Computed values

LaCu (Pnma) / r²SCAN / volume: 24.6 Å³ per atom
hexagonal Pt₆Au₅Zn (P6̄m2), +1.6% biaxial strain in the (10-10) plane / PET-MAD-S 1.6 (machine-learned potential) / volume: 16.4 Å³ per atom
cubic Au₂P (Fd3̄m) / GGA-PBEsol / volume: 18.3 Å³ per atom
AuSn2Sb2 (C2/c) / GGA-PBE / volume: 27.0 Å³ per atom
21R-carborundum, +0.5% uniaxial strain along [0001] / GGA-PBEsol / volume: 10.4 Å³ per atom; vs measured: unstrained SiC (P3m1): volume 10.34 Å³/atom (diffraction)
trigonal PtAuNi₂Si₂ (P3m1), -0.5% biaxial strain in the (0001) plane / LDA / volume: 13.4 Å³ per atom
L11 PtCu (R3̄m), +1% biaxial strain in the (0001) plane / GGA-PBEsol / volume: 13.6 Å³ per atom
Ge2SSe (P21/m), -0.75% uniaxial strain along [010] / rev-vdW-DF2 / volume: 22.2 Å³ per atom
monoclinic In₄P₂AsSb (Cm) / GFN1-xTB (tight binding) / volume: 28.6 Å³ per atom
orthorhombic In₂Fe₃AlO₉ (Cmcm) / PBE+U / volume: 11.5 Å³ per atom
H2HgGeO4 (Pmc21) / MACE-MPA-0 (machine-learned potential) / volume: 10.3 Å³ per atom
orthorhombic Pb₂Hg₃SeTe₄ (Imm2) / GGA-PBEsol / volume: 34.9 Å³ per atom
SiGe (P63/mmc) / r²SCAN / volume: 17.8 Å³ per atom
rhombohedral AgLiTaNbO₆ (R3) / GGA-PBE / volume: 12.0 Å³ per atom
hcp aluminium (P6₃/mmc) / PET-OMAD-S (machine-learned potential) / volume: 16.3 Å³ per atom; vs measured: Al (Fm-3m): volume 16.41 Å³/atom (diffraction)
trigonal GdBGeO₅ (P3₁) / PBE+U / volume: 11.7 Å³ per atom
monoclinic NiCoB₂ (P2₁/m), -1.5% uniaxial strain along [100] / GGA-PBEsol / volume: 7.7 Å³ per atom
skutterudite cobalt triphosphide, +0.75% biaxial strain in the (111) plane / GGA-PBE / volume: 14.5 Å³ per atom; vs measured: unstrained CoP3 (Im-3): volume 14.33 Å³/atom (diffraction)
Si2GeSn (P3m1), -1.5% biaxial strain in the (0001) plane / PET-OMat-S (machine-learned potential) / volume: 24.3 Å³ per atom
CaPbTi2O6 (Pmm2) / GGA-PBEsol / volume: 12.7 Å³ per atom
AlB7N8 (Cmm2) / PET-OMat-S+D3(BJ) (machine-learned potential) / volume: 9.0 Å³ per atom
orthorhombic SrMnSi₂O₇ (Cmcm) / PBE+U / volume: 12.7 Å³ per atom
tetragonal BaSrZr₂O₆ (P4/mmm), -0.75% biaxial strain in the (001) plane / PET-OMAD-S+D3(BJ) (machine-learned potential) / volume: 13.9 Å³ per atom
In2ScAl2N5 (R3m) / GGA-PBE / volume: 13.5 Å³ per atom
Ba2NbSnO6 (P4/mmm), at 5 GPa / GGA-PBE / volume: 14.2 Å³ per atom
NaCl-type caesium chloride, at 3 GPa / r²SCAN / volume: 37.2 Å³ per atom; vs measured: CsCl (Fm-3m) at ambient pressure: volume 43.24 Å³/atom (diffraction)
tetragonal Fe₂Pt₃Ni₃ (P4mm) / EAM (force field) / volume: 12.2 Å³ per atom
YMnO3 (R3) / GGA-PBE (remark: not the ground state) / volume: 11.7 Å³ per atom; vs measured: YMnO3 (P63cm): volume 12.49 Å³/atom (diffraction)
monoclinic SnGe₂Si₃N₈ (Pm), -3% uniaxial strain along [100] / GGA-PBEsol / volume: 11.8 Å³ per atom
cubic MgCNi₃ (Pm3̄m), at 9 GPa / GGA-PBEsol / volume: 10.3 Å³ per atom
orthorhombic BaCaHf₂O₆ (Amm2) / LDA / volume: 13.7 Å³ per atom
wurtzite MgO (P63mc), at 3 GPa / GGA-PBEsol / volume: 10.8 Å³ per atom; vs measured: MgO (Fm-3m) at ambient pressure: volume 9.44 Å³/atom (diffraction)